First-principles data

[r²SCAN] MgNi (P63/mmc, No. 194): formation enthalpy = -0.1 eV/atom
[rev-vdW-DF2] Y6SiC2I6 (C2/m): formation enthalpy = -1.3 eV/atom
[HSE] BIr (P-6m2, No. 187), (11-20) surface plane, 10.6 Å thick film: DOS within ~0.2 eV of EF = 0.323 states/eV per atom
[r²SCAN] tetragonal BaO2 (I4/mmm, No. 139), Si-for-O substitution (Si_O), 1/16 substitution (remark: doubtful): largest on-site spin moment = 0.179 μ_B
[r2SCAN+D3(BJ)] BS2 (P21/c, No. 14), C-for-B substitution (C_B) (site 2 of 2), 1/8 substitution: substitutional energy = 3.3 eV
[PBEsol+D3(BJ)] Al7GaN4P4 (P1, No. 1) (remark: doubtful: it includes the strain energy of another functional's geometry): excess enthalpy over a mechanical mixture of Cm Ga2NP and Cm Al2NP = 17.72 meV per atom
[HSE] AgAu2Zn (P4/mmm, No. 123), (110) surface plane, 6.3 Å thick film (remark: doubtful: it includes the strain energy of another functional's geometry): surface energy σ = 0.9 J/m^2
[r2SCAN+SOC] Au2NiSb6 (P-31m, No. 162), neutral Xe in an interstitial position (Xe_i), cell size N_atoms = 27: DOS within ~0.4 eV of EF = 0.418 states/eV per atom
[TM] Sc2Zn (I4/mmm, No. 139), (100) surface plane, 9.8 Å thick film: calculated E_gap = 0.0 eV
[SevenNet-l3i5 (machine-learned potential)] Mg4ZrAg5 (P4/mmm): formation enthalpy = -0.2 eV/atom
[GGA-PBEsol] Pb5S7Sn2 (P-1, No. 2), neutral Pb vacancy (V_Pb) (site 3 of 3), cell size N_atoms = 28: average outward displacement of the defect's nearest neighbors = 0.088 angstrom, largest displacement of a host atom = 0.173 angstrom
[HSEsol] Mg2SSe4Zn3 (Cm, No. 8), (010) surface plane, 8.1 Å thick film: calculated E_gap = 3.3 eV
[GGA-PBEsol] InRh3 (Pmmn, No. 59), (001) surface plane, 9.5 Å thick film: work function = 4.7 eV
[r²SCAN] BaGe2LaRu2 (P4mm, No. 99), Ag-for-Ru substitution (Ag_Ru), 1/8 substitution: cell length a = 4.318 angstrom, unit-cell parameter c = 8.014 angstrom, average distance from the dopant site to its 4 nearest neighbors = 2.647 angstrom, relative variation of the volume per atom = 0.168 %
[MACE-MPA-0 (machine-learned potential)] MoNb3Ta (P-1, No. 2), Bi-for-Ta substitution (Bi_Ta), 1/6 substitution: substitutional energy = 0.9 eV
[rev-vdW-DF2] BiCaCu (P4/nmm, No. 129), Sn-for-Bi substitution (Sn_Bi), 1/8 substitution (remark: doubtful: it includes the strain energy of another functional's geometry): substitutional energy = 0.0 eV
[GGA-PBEsol] L21 InMnPd2: DOS within ~0.4 eV of EF = 0.494 states/eV per atom, spin polarization ratio near the Fermi energy = -26.32 %, largest on-site spin moment = 3.968 μ_B [measured: ordered moment = 4.3 μB (powder, for Mn, neutron diffraction)]
[r²SCAN] InBPAs (Pmm2): DOS within ~0.4 eV of EF = 0.058 states/eV per atom
[HISS] Al2CoNi2 (I4/mmm, No. 139), (001) surface plane, 7.2 Å thick film: DOS within ~0.2 eV of EF = 0.370 states/eV per atom
[MACE-MPA-0 (machine-learned potential)] AuOY (P4/nmm, No. 129): formation enthalpy = -2.3 eV/atom
[GGA-PBEsol] Ag5BiMg4 (P4/mmm, No. 123), (110) surface plane, 4.8 Å thick film (remark: doubtful): DOS within ~0.2 eV of EF = 0.409 states/eV per atom
[vdW-DF-C09] VW2GeSi5 (Fmm2), (010) surface, 20.4 Å film (remark: doubtful: it includes the strain energy of another functional's geometry): surface energy σ = 2.8 J/m^2
[GGA-PBEsol] GeO6Ti2 (C2/c, No. 15), (110) surface plane, 7.7 Å thick film: average nearest-neighbor distance ⟨dNN⟩ = 1.776 angstrom, extent of the slab's atomic coordinates along the surface normal = 4.987 angstrom, shortest interatomic distance = 1.736 angstrom
[GGA-PBEsol] As2BeSi (Pmn21, No. 31): formation enthalpy = -0.1 eV/atom
[vdW-DF3-opt2] C4Sc2Zr3 (C2/m, No. 12), (001) surface plane, 14.1 Å thick film (remark: doubtful: it includes the strain energy of another functional's geometry): surface energy σ = 1.6 J/m^2
[PET-OMAD-S (machine-learned potential)] CuIrS2 (C2/m): volume per atom = 16 Å3/atom
[HSEsol] BiMoTi4 (C2/m, No. 12), (100) surface plane, 14.3 Å thick film: calculated E_gap = 0.0 eV
[r²SCAN] RhRu2 (P-3m1, No. 164), (10-10) surface plane, 9.3 Å thick film: average nearest-neighbor distance ⟨dNN⟩ = 2.600 angstrom, extent of the slab's atomic coordinates along the surface normal = 7.548 angstrom, shortest interatomic distance = 2.556 angstrom
[r2SCAN+SOC] AlCu2Pt (I-4m2, No. 119), (100) surface plane, 7.5 Å thick film: work function = 4.7 eV
[HSE] Ag6AuZn2 (C2/m, No. 12), (110) surface plane, 11.4 Å thick film: work function = 4.1 eV
[HSE] GaAl3As4 (P3m1), Pb substituting for Al (site 2 of 3), 1 in 12: substitutional energy = 2.4 eV
[r2SCAN+D3(BJ)] AlAuS2 (Ibam, No. 72): volume per atom = 21 Å3/atom